Calculated properties

compound, space group, case, measured, functional, remark, result
W3MoSe4Te4, Pmm2, -1% uniaxial strain along [001], -, PBE+D3(BJ), -, "energy relative to the unstrained cell 1.141 meV/atom; uniaxial stress, positive in tension -1.559 GPa"
Co3IrSi4, R3, -, -, GFN1-xTB (tight binding), -, bulk modulus 171 GPa
WZ indium phosphide, -, "+2.25% shear, axes [11-20] and [1-100]", -, PBE, -, lowest optical phonon at the zone centre (negative if imaginary) 52.97 cm⁻¹
ordered Ga0.5Al0.5As0.5Sb0.5, Pmm2, -, -, PBEsol, doubtful: the gap is so narrow that the bands may be crossed or inverted, calculated band gap 0.1 eV
ordered Lu2In2Al0.5Ga0.5N5, Pm, -, -, r²SCAN, doubtful, hole mass (harmonic mean over directions) 0.732 m_e
Al2NP, P3m1, "biaxially strained by -2.25% in the (10-10) plane, cell otherwise fixed", -, HSE06, "doubtful: the step to a band edge, which was taken from another method's bands, may not hold here", calculated band gap 0.0 eV
CaNi5, P6/mmm, -, -, LDA, -, density of states within about 0.2 eV of the Fermi level 1.365 states/eV per atom; largest spin moment on one atom 0.000 μB
yttrium niobate, P2/c, P2/c starting geometry, -, LAK, doubtful: it includes the strain energy of another functional's geometry, energy of formation -3.5 eV per atom
Hf2MoTiO8, P-4m2, -, -, PET-OMat-S (machine-learned potential), -, lowest optical phonon at the zone centre (negative if imaginary) -174.0 cm⁻¹
ZrOS, P-4m2, -, -, MACE-MPA-0 (machine-learned potential), without LO-TO splitting, top optical phonon 439 cm⁻¹
ordered GeS0.5Se1.5, C2, uniaxially strained by -0.8% along [001], -, PBE, -, static permittivity 10
ordered MgGe0.5Sn0.25Si0.25N2, P1, -, -, PBEsol, -, calculated band gap 2.4 eV
beta-LiAg, Pm-3m, -, -, SevenNet-l3i5 (machine-learned potential), -, elastic constant C11 23.70 GPa; elastic constant C12 38.22 GPa; elastic constant C44 19.03 GPa
B2 nickel monoaluminide, Pm-3m, "-2.4% strain along the [001] axis, no transverse cell relaxation", -, r²SCAN, -, "density of states within about 0.2 eV of the Fermi level 0.390 states/eV per atom; mean Fermi velocity 7.694 10⁵ m/s; energy relative to the unstrained cell 4.733 meV/atom; uniaxial stress, positive in tension -5.449 GPa"
LiCrAsI, P3m1, -, -, PBEsol+U, -, net moment 0.8 μB per atom
Li16Nb2N8O, R-3, "biaxially strained by +1.6% in the (0001) plane, cell otherwise fixed", -, HSE06@PBE, -, calculated smallest direct gap 4.573 eV
ordered Si0.5Ge0.5, Cm, "+4.5% shear, axes [010] and [001]", -, PET-MAD-S 1.6 (machine-learned potential), -, energy relative to the unstrained cell 5.987 meV/atom; shear stress 1.979 GPa
titanium(III) oxyfluoride, R-3m, under biaxial strain of -1% in the (0001) plane, -, AM05, -, density of states within about 0.2 eV of the Fermi level 0.736 states/eV per atom; spin polarisation near the Fermi level 93.80 %; largest spin moment on one atom 0.915 μB
Zn3InGaO6, R3m, under biaxial strain of +3.6% in the (0001) plane, unstrained Zn3InGaO6 (R-3m): electron mass = 0.2 m_e (Seebeck coefficient against carrier density), PBE, -, mean electron mass 0.18 electron masses
scandium aluminate, R32, uniaxially strained by -2.4% along [0001], -, PBE, doubtful, mean electron mass 1.24 electron masses
Fe6GaSn, P-6m2, magnetic moments reversed on every other (0001) plane, -, PBEsol, -, volume 12 Å³ per atom
ordered Na0.5Li0.5NiO2, C2/m, under biaxial strain of +1% in the (001) plane, -, PBE, -, lattice constant a 10.16 Å; lattice constant b 2.863 Å; lattice constant c 5.329 Å; density 4.565 g/cm³; mean distance to the nearest neighbour 2.001 Å; shortest distance from Li to its first shell of neighbours 2.210 Å
NbSnReWS8, Pmm2, -, -, PBE, -, density of states within about 0.4 eV of the Fermi level 0.348 states/eV per atom
paraelectric lithium niobate, -, -, "LiNbO3 (R3c): smallest direct gap = 3.8 eV (single crystal, optical absorption)", PBE0@PBE, -, calculated smallest direct gap 5.185 eV